Calculated properties

We ran DFT (PBEsol) on CZTSe (I-42m) (ε$_{biax}$ = +1.5% in the (100) plane) and found that its atomic volume is 22.9 Å³ per atom. Measurements on unstrained Cu2ZnSnSe4 (I-42m) find a volume of 22.93 Å³/atom (diffraction).
When LiSbS$_{2}$ (R-3m) is calculated with DFT-LDA, the calculated E$_{g}$ is 0.85 eV.